## Pb4SnSe5 (space group I4/mmm), +1.6% uniaxial strain along [001]
GFN1-xTB (tight binding) results
E_strain: 5.416 meV atom⁻¹
stress along the uniaxial loading direction (positive for tension): 4.104 GPa

## Li₂AgSb (space group Cmcm), (001)-plane biaxial strain: +1.6%
PET-MAD-S 1.6 (machine-learned potential) results
volume per atom: 21.2 Å^3/atom
experimental value: unstrained Li2AgSb (F-43m): volume = 17.83 Å³/atom (diffraction)

## Mn₃FeP₄ (space group Pm), (010) plane strained biaxially by +1.5%, remaining dimensions unchanged
GGA-PBE results
remark: doubtful
E_strain: 7.881 meV atom⁻¹

## Mg2ScTaO6 (space group P4/mmm)
GGA-PBEsol results
remark: without LO-TO splitting
maximum zone-center phonon frequency (no LO-TO splitting): 836 cm⁻¹

## CuAu-ordered GaP₀.₅As₀.₅ (space group P4̄m2)
GGA-PBE results
lowest Γ-point phonon frequency excluding acoustic modes (imaginary reported as negative): 86.06 cm⁻¹

## LaYH6O6 (space group P-6), -2.4% biaxial strain in the (0001) plane
MS2 results
directionally averaged hole effective mass (harmonic mean): 1.034 m_0
E_strain: 4.548 meV atom⁻¹
mean biaxial stress (tension positive): -2.827 GPa

## PdNiSn₂ (space group Pmc2₁), uniaxial strain ε = +3% along [010]
GGA-PBE results
N(E) within ~0.2 eV of EF: 0.292 states/eV per atom

## O3-sodium cobalt oxide (space group R3̄m), uniaxial strain ε = +3% along [11̄00]
PET-MAD-S 1.6+D3(BJ) (machine-learned potential) results
volume per atom: 9.3 Å^3/atom

## Sr2TiMnO6 (space group P4/mmm), on the lattice of Ca2TiMnO6
DFT-LDA results
maximum site-projected spin moment: 2.442 μ_B

## LaFeSi (space group P4/nmm), at p = 10 GPa
GGA-PBEsol results
N(E) within ~0.2 eV of EF: 0.817 states/eV per atom

## 3C-carborundum, (111) plane strained biaxially by +1%, remaining dimensions unchanged
GFN1-xTB (tight binding) results
E_strain: 3.630 meV atom⁻¹
mean biaxial stress (tension positive): 5.047 GPa

## TaNiSi₂ (space group Pmn2₁)
AM05 results
enthalpy of formation: -0.45 eV atom⁻¹